Computed values

When w-Al0.75Sc0.25N with 6.25% Si and 2.08% compensating vacancies on the cation sublattice ((0001) film, equibiaxial strain +2%, one SQS realization, cell contents Al32Sc12Si3N48) is calculated with r2SCAN (remark: not checked against measurements), the lattice constant a is 3.280 Å and the lattice constant c is 4.904 Å.
When LaOs2Si2 [I4/mmm, no. 139] is calculated with r2SCAN, the lattice constant a is 4.2327 Å and the lattice constant c is 10.0238 Å. When LaOs2Si2 (I4/mmm) is measured, a = 4.199 Å.
We ran HSE06 on anion-substituted WZ ZnO ([Se] = 4.17% of anions) (Zn48O46Se2 supercell, zero stress) (remark: not checked against measurements) and found that its lattice constant a is 3.279 Å and its lattice constant c is 5.270 Å.
When a rutile cell of 8 TiO2 formula units with 2 Ti replaced with Al and 1 O atom removed (epitaxial (110) film at 50% of the coherent strain on RuO2, lowest in energy of the configurations tested, space group Cm, referred to ideal rutile axes, a ≤ b) is calculated with LDA (remark: not checked against measurements), the lattice constant a is 4.467 Å, the lattice constant b is 4.467 Å, the lattice constant c is 3.003 Å, the volume per formula unit is 29.94 Å³ and the largest deviation of a cell angle from 90° is 1.7 degrees.
When planar-constrained hexagonal h-AlN with 8.33% of the cations replaced by In (wz (0001) in-plane lattice, ε∥ = -3%, 1 SQS, Al44In4N48) is calculated with r2SCAN (remark: not checked against measurements), the lattice constant a is 3.048 Å and the lattice constant c is 5.092 Å.
When CsCl-type OsAl is calculated with RPBE, the lattice constant a is 3.0334 Å. In the lab, OsAl (Pm-3m) shows a = 3 Å (CsCl type, 298 K).
We ran PBEsol on AlN in the flat-layer P6_3/mmc-type hexagonal structure (planarity imposed), with Be on 12.5% and Si on 12.5% of cation sites (no applied stress, one SQS realization with cell contents Al36Be6Si6N48) (remark: not checked against measurements) and found that its lattice constant a is 3.236 Å and its lattice constant c is 4.152 Å.
We ran PBEsol on EuGe2-type strontium digermanide and found that its lattice constant a is 4.111 Å and its lattice constant c is 5.059 Å. Experimentally, it has a = 4.104, c = 5.165 Å (diffraction).
When LaRhSi [P213] is calculated with r2SCAN, the lattice constant a is 6.393 Å.
When AuCu3-type LuGa3 is calculated with r2SCAN, the lattice constant a is 4.1624 Å. Experiment gives it a = 4.19 Å (cubic AuCu3-type, powder X-ray diffraction).
We ran r2SCAN+rVV10 on wz-ZnO:Na,Al with 4.17% Na and 4.17% Al as percentages of all cation sites (no applied stress, one SQS realization with cell contents Zn44Na2Al2O48) (remark: not checked against measurements) and found that its lattice constant a is 3.229 Å and its lattice constant c is 5.198 Å.
When rutile TiO2 (stress-free, space group I212121, the ideal rutile cell's axes a ≤ b) is calculated with PBEsol (remark: its symmetry isn't settled), the lattice constant a is 4.593 Å, the lattice constant b is 4.593 Å, the lattice constant c is 2.939 Å and the volume per formula unit is 31.00 Å³.
We ran LDA on a rutile cell of 16 TiO2 formula units with 2 Ti replaced with La and 1 O atom removed (lowest-energy configuration found, relaxed to zero stress, space group P1, parent rutile axes with a ≤ b) (remark: not checked against measurements; the rutile cell is partly reconstructed; the rutile cell can't hold a distortion that may lower it) and found that its lattice constant a is 4.600 Å, its lattice constant b is 4.675 Å, its lattice constant c is 3.066 Å, its volume per formula unit is 32.87 Å³ and its largest deviation of a cell angle from 90° is 4.2 degrees.
When LaCu2 [P6/mmm] is calculated with RPBE, the lattice constant a is 4.396 Å and the lattice constant c is 3.906 Å. When LaCu2 (P6/mmm) is measured, a = 4.346, c = 3.82 Å (300 K, powder X-ray diffraction).
We ran LDA on zinc blende Al0.67Sc0.33N with Mg on 18.8% of the cation sites and compensating vacancies on 6.25% of the N sites (stress-free, one quasi-random Al23Sc16Mg9N45 cell) (remark: not checked against measurements) and found that its lattice constant a is 4.586 Å.
We ran r2SCAN on polar orthorhombic (Pca21) ZrO2 with Sc on 6.25% of the cation sites and compensating vacancies on 1.56% of the O sites ((001) film at -3% biaxial strain, one quasi-random Zr30Sc2O63 cell) (remark: not checked against measurements) and found that its lattice constant a is 5.118 Å, its lattice constant b is 4.919 Å and its lattice constant c is 5.210 Å.
We ran LDA on Pca2₁ ZrO2 with 3.12% Cd on cation sites, compensated by vacancies on 1.56% of O sites (no applied stress, one SQS realization with cell contents Zr31CdO63) (remark: not checked against measurements) and found that its lattice constant a is 5.213 Å, its lattice constant b is 5.017 Å and its lattice constant c is 5.049 Å.
We ran RPBE on YCo2B2 [I4/mmm, no. 139] and found that its lattice constant a is 3.5703 Å and its lattice constant c is 9.5142 Å. When it is measured, a = 3.562, c = 9.346 Å (body-centred tetragonal, polycrystal, XRD Rietveld refinement).
When w-Al0.83Sc0.17N:Y with Y at 8.33% of cation sites (no applied stress, one SQS realization with cell contents Al36Sc8Y4N48) is calculated with HSE06 (remark: not checked against measurements), the lattice constant a is 3.247 Å and the lattice constant c is 5.028 Å.
We ran LDA on planar-constrained hexagonal h-Al0.67Sc0.33N with 16.7% of the cations replaced by B (wz (0001) in-plane lattice, ε∥ = +1%, 1 SQS, Al24Sc16B8N48) (remark: not checked against measurements) and found that its lattice constant a is 3.231 Å and its lattice constant c is 4.579 Å.
We ran HSE06 on w-Al0.75Sc0.25N:Lu with Lu at 2.08% of cation sites (no applied stress, one SQS realization with cell contents Al35Sc12LuN48) (remark: not checked against measurements) and found that its lattice constant a is 3.233 Å and its lattice constant c is 5.011 Å.
When rutile TiO2 with 2 Ti replaced by In and 2 interstitial lithium in a supercell of 8 formula units (lowest-energy configuration found, relaxed to zero stress, space group C2, parent rutile axes with a ≤ b) is calculated with PBEsol (remark: not checked against measurements), the lattice constant a is 4.821 Å, the lattice constant b is 4.864 Å, the lattice constant c is 2.995 Å, the volume per formula unit is 35.04 Å³ and the largest deviation of a cell angle from 90° is 3.8 degrees.
We ran r2SCAN on L12 Mg3In and found that its lattice constant a is 4.4628 Å.
When layered hexagonal phase of Al0.75Sc0.25N with germanium on 18.8% of the cation sites and a compensating cation-vacancy concentration of 6.25% of those sites, constrained to stay flat (no applied stress, one SQS realization with cell contents Al24Sc12Ge9N48) is calculated with r2SCAN (remark: not checked against measurements), the lattice constant a is 3.405 Å and the lattice constant c is 4.332 Å.